DFT results

ordered In0.75Ga0.25Sb (P-43m) was studied in PET-OMAD-S (machine-learned potential), where its Vickers hardness HV from an empirical formula equals 3.219 GPa, its longitudinal sound speed in the polycrystalline material equals 3.532 km/s, its speed of sound (shear waves, polycrystal) equals 1.939 km/s and its elastic-constant Debye temperature TD equals 200.7 K.
Within SevenNet-0 (machine-learned potential), HfZrTa3NbC6 (Cm) (+1.5% uniaxial strain along [001]) is found to have a mean atomic volume of 12 Å³/atom.
ScGa2AlO6 (R3) (-2.4% uniaxial strain along [0001]) was studied in GGA-PBEsol, where its mean atomic volume equals 10 Å³/atom.
InAuAlAs3 (Cm) was studied in PET-OMat-S (machine-learned potential), where its lowest optical-branch frequency at the BZ center (negative for an imaginary mode) equals 39.88 1/cm.
HfTiNi2Si4 (Pm) (-1% uniaxial strain along [100]) was studied in MACE-MPA-0 (machine-learned potential), where its mean atomic volume equals 14 Å³/atom.
Within PET-MAD-S 1.6+D3(BJ) (machine-learned potential), CdHgSSe (P3m1) is found to have a lowest optical-branch frequency at the BZ center (negative for an imaginary mode) of 29.58 1/cm.
InGa2N3 (I-4m2) (-2% uniaxial strain along [001]) was studied in GFN1-xTB (tight binding) (remark: without LO-TO splitting), where its maximum zone-center phonon frequency (no LO-TO splitting) equals 473 1/cm.
Within GGA-PBEsol, ordered Sn0.5Si0.5O2 (C2) (+3% uniaxial strain along [001]) is found to have a mean atomic volume of 19 Å³/atom.
Within GGA-PBEsol, dilithium sulfide (Pn-3m) is found to have a mean atomic volume of 23 Å³/atom. In the lab, Li2S (Fm-3m) shows a volume of 15.62 Å³/atom (diffraction).
Within GGA-PBE, PbRuSe4 (Cmmm) is found to have a unit-cell parameter a of 8.886 angstrom, a unit-cell parameter b of 8.967 angstrom, a c of 4.064 angstrom, a density of 6.401 g/cm³ and an average nearest-neighbor distance of 2.548 angstrom.
Within rev-vdW-DF2, hexagonal nickel monoselenide (P63/mmc) is found to have a density of 7.483 g/cm³, an average nearest-neighbor distance of 2.492 angstrom, a unit-cell parameter a of 3.684 angstrom, a c of 5.199 angstrom and a minimum Ni–neighbor distance d_min of 2.492 angstrom. Experiment gives NiSe (P63/mmc) a density of 7.2 g/cm³ (hexagonal, 298 K) and a = 3.67 Å (NiAs type).
Within r2SCAN meta-GGA, Pb6Zn2S3Se5 (Pm) is found to have a computed bandgap of 1.0 eV.
ZnSiPBi (R3m) (at 2 GPa) was studied in AM05, where its mean atomic volume equals 24 Å³/atom.
ordered Ge0.5Si4.5C (Cm) (+3% biaxial strain in the (010) plane, other dimensions held) was studied in r2SCAN meta-GGA, where its average nearest-neighbor distance equals 2.121 angstrom, its minimum first-shell distance around C equals 1.969 angstrom and its distance from C to its farthest first-shell neighbor equals 2.103 angstrom.
In3PSb2 (P3m1) was studied in PET-OMat-S (machine-learned potential), where its arithmetic mean of the Voigt and Reuss shear moduli equals 20.36 GPa, its Hill-averaged Young's modulus equals 52.44 GPa, its C11 equals 72.56 GPa, its C12 equals 28.71 GPa, its C13 equals 20.90 GPa and its C33 equals 84.65 GPa.
A sheet of SnTe was studied in HSE06@PBE (remark: doubtful: the k-points may have missed a band edge, or a crossing of bands), where its electron affinity χ equals 3.2 eV.
NaLiMn2Te4 (Pm) was studied in GGA-PBE, where its near-EF spin polarization equals 58.37 % and its largest atomic spin magnetic moment equals 4.002 Bohr magnetons.
Within GGA-PBEsol, Ca6As2Cl3Br3 (P-4m2) is found to have a CBM effective mass of 0.39 m₀.
Ge3Si5 (Cm) was studied in HSE06@PBE, where its computed smallest valence-to-conduction band gap at the same k-point equals 1.124 eV.
Within PBE+D3(BJ), HfSSe (P-3m1) is found to have a C33 of 44.31 GPa, a C44 of 12.76 GPa and a Poisson's ratio (Hill) of 0.208.
ScGa2Al2N5 (R3m) (at 2.5 GPa) was studied in PET-OMAD-S (machine-learned potential), where its mean atomic volume equals 11 Å³/atom.
Within PBE+D3(BJ), ScSb3Se3Te3 (Cm) is found to have a computed smallest valence-to-conduction band gap at the same k-point of 0.615 eV.
A sheet of NiO (+1.5% biaxial strain in its plane) was studied in HSE03 (remark: doubtful: the cells may be in different spin or electronic states, so their differences needn't come from the stated change), where its largest atomic spin magnetic moment equals 1.252 Bohr magnetons.
Within r2SCAN meta-GGA, CaIn2SiGe (I4mm) is found to have a D(E) averaged from about 0.2 eV below to about 0.2 eV above EF of 0.376 states/eV per atom.